DFT results

Within PBE, orthorhombic SnGe3O8 (space group Cmmm) (under uniaxial strain of -1.5% in the [001] direction) is found to have a CBM effective mass of 0.20 mₑ.

orthorhombic TaTiSiGe (space group Pmmm) (+0.75% isotropic strain within the (001) plane) was studied in LDA, where its average DOS within approximately ±0.2 eV of the Fermi level equals 0.484 states/eV per atom.

Within r2SCAN, monoclinic GeC3O8 (space group C2) ((001)-plane biaxial strain: +4.5%, cell clamped out of plane) is found to have a direction-averaged hole mass mh (harmonic mean) of 2.160 mₑ and an average in-plane stress (tensile positive) of 8.207 GPa.

Within HSE06@PBE, trigonal Zn3CdO4 (space group P3m1) (-0.75% isotropic strain within the (0001) plane) is found to have a theoretical smallest direct gap of 1.715 eV. In experiments on Zn3CdO4 (alloy, P63mc), the band gap is 2.46 eV (film, near-band-edge luminescence).

Within WC, rhombohedral Fe4NiMgO8 (space group R3m) is found to have a net spin moment of 0.82 Bohr magnetons per atom. In the lab, Fe4NiMgO8 (alloy, Fd-3m) shows a saturation moment per atom of 0.2132 μB (nanostructure, 5 K, SQUID saturation magnetization).

monoclinic InGaPBi (space group Cm) was studied in PBEsol, where its mean Bi-site bond distance (CN = 4) equals 2.791 Å.

Within MACE-MPA-0 (machine-learned potential), hexagonal Co2Si (space group P6_3/mmc) is found to have a cell volume per atom of 10.8 Å3/atom. Experiment gives Co2Si (Pnma) a volume of 10.89 Å³/atom (diffraction).

Within r²SCAN0, tetragonal TaVO4 (space group P-4m2) is found to have a net spin moment of 0.33 Bohr magnetons per atom.

trigonal In2Cu (space group P-3m1) was studied in r2SCAN, where its E_f equals 0.09 eV per atom.

tetragonal RhPb2 (space group I4/mcm) was studied in PBEsol, where its cell volume per atom equals 21.6 Å3/atom. Measurements on it find a volume of 21.64 Å³/atom (diffraction).

Within PBEsol, rhombohedral Ta2LiKO6 (space group R3) (under an applied pressure of 9 GPa) (remark: doubtful) is found to have a CBM effective mass of 0.78 mₑ.

Li2PtH4 (space group I4/mmm) was studied in HSE06@PBE, where its theoretical smallest direct gap equals 3.299 eV.

Within PET-OMAD-S (machine-learned potential), orthorhombic Sr2OCl2 (space group Cmmm) (under an applied pressure of 3 GPa) is found to have a cell volume per atom of 21.8 Å3/atom.

Within PBE, monoclinic Mo2NbTa (space group P2/m) (under uniaxial strain of +3.6% in the [100] direction) is found to have an average DOS within approximately ±0.2 eV of the Fermi level of 0.655 states/eV per atom and a mean magnitude of the group velocity on the Fermi surface of 6.133 10⁵ m/s.

monoclinic SnPbSSe (space group Pm) ((001)-plane biaxial strain: -3%, cell clamped out of plane) was studied in GW (G₀W₀@PBE), where its theoretical smallest direct gap equals 0.799 eV.

YSc4Al2N7 (space group I4mm) was studied in MS2 (remark: doubtful: it includes the strain energy of another functional's geometry), where its E_f equals -1.65 eV per atom.